First-principles data

Crystal; Symmetry; Case; Theory; Result; measured
BeO; I4/m, no. 87; -; B3LYP; calculated band gap Eg 8.72 eV; BeO (wurtzite, P63mc): band gap = 10.6 eV
Rh3Ag2Sb; P-3m1, no. 164; +2.4% biaxial strain in the (0001) plane, other dimensions held; PBEsol; lowest zone-center optical phonon frequency (negative if imaginary) 71.16 cm⁻¹; -